Calculated properties

compound	space group	expt.	method	remark	result
beta-GaN	-	GaN (P63mc): volume = 11.52 Å³/atom (diffraction)	revTPSS	-	volume 11.6 Å³ per atom
monoclinic ZnWO4	-	bulk modulus = 145 GPa (wolframite, powder, high-pressure x-ray diffraction)	LAK	-	bulk modulus 151 GPa
rock-salt EuSe	-	zone-centre TO phonon = 130 cm⁻¹ (cubic, 4.2 K, Raman scattering)	revPBE	without LO-TO splitting	highest zone-center phonon frequency 123 cm⁻¹
Na2IrO3	C2/m	-	revPBE	-	volume 12.1 Å³ per atom